First-principles data

Compound; Space group; Theory; Result; expt.
Pt3Ru; P4/mmm; r2SCAN meta-GGA; "intensity reflection coefficient at 450 nm 73 %; intensity reflection coefficient at 550 nm 75 %; intensity reflection coefficient at 633 nm 78 %; intensity reflection coefficient at 650 nm 79 %"; -
Al19Ni5Y3; Cmcm; r2SCAN meta-GGA; "Y 4d partial density of states at the Fermi level per eV per Y atom 0.44; Ni 3d partial density of states at the Fermi level per eV per Ni atom 0.19; Al 3p partial density of states at the Fermi level per eV per Al atom 0.18"; -
AuNaKSb; Amm2; r²SCAN+rVV10; energy separation between the two highest valence bands 0.41 eV; -
CeMn2I8; C2/m; r²SCAN+U+rVV10; ⟨μ_spin(Mn)⟩ including induced moments 5 Bohr magnetons; -
Al2V8Nb; C2/m; r2SCAN meta-GGA; "Nb 4d partial density of states at the Fermi level per eV per Nb atom 0.64; V 3d partial density of states at the Fermi level per eV per V atom 0.95; Al 3p partial density of states at the Fermi level per eV per Al atom 0.21"; -
La2NiSb; Pnma; r²SCAN+rVV10; ρλ product along the least favorable axis 213 ×10⁻¹⁶ Ω m²; -
ZnFe8Nb3; R3m; r2SCAN meta-GGA; average volume per atom 13.3 A^3/atom; -
Ni3V3Nb6C2; Imm2; r2SCAN meta-GGA; average volume per atom 13.6 A^3/atom; -
Ba3Te2S; P-3m1; r²SCAN+rVV10; "barium 5p occupation number per atom 6.0; centre of gravity of the occupied Ba 5p states with respect to the top of the valence band -12.46 eV; tellurium 5s occupation number per atom 1.8; centre of gravity of the occupied Te 5s states with respect to the top of the valence band -9.24 eV; tellurium 5p occupation number per atom 5.4; centre of gravity of the occupied Te 5p states with respect to the top of the valence band -0.93 eV"; -
GaY2Sb; Cmcm; r²SCAN+rVV10; "minimum Ga–Ga interatomic distance 2.68 Å; distance between the nearest yttrium and antimony atoms 2.99 Å"; -
PdMgSr6; Amm2; r2SCAN meta-GGA; net spin moment 0.01 μB per atom; -
AgLiCsCl3; Cmcm; r²SCAN+rVV10; "principal component of the electric field gradient at the cesium site 6.23 ×10²¹ V/m²; EFG asymmetry parameter η at the Cs site 0.01; abs(CQ) for Cs 0.517 MHz; highest-frequency Cs NQR line 0.111 MHz; principal component of the electric field gradient at the lithium site 0.044 ×10²¹ V/m²; EFG asymmetry parameter η at the Li site 0.26"; -
Ni2RhIr; I-4m2; r2SCAN meta-GGA; "Ni 3d partial density of states at the Fermi level per eV per Ni atom 1.09; Rh 4d partial density of states at the Fermi level per eV per Rh atom 1.00; Ir 5d partial density of states at the Fermi level per eV per Ir atom 1.14"; -
CoUGe; Pnma; r2SCAN meta-GGA; "saturation magnetic polarisation Js 0.25 T; spin polarization of the density of states at the Fermi level 44 %"; saturation moment per atom = 0.02333 μB (orthorhombic TiNiSi-type, 2 K, magnetization)
Ga2Au3; Pnma; r2SCAN meta-GGA; enthalpy of formation -0.19 eV atom⁻¹; -
ordered MgIn0.5Al0.5; Pmmm; r2SCAN meta-GGA; average volume per atom 20.7 A^3/atom; -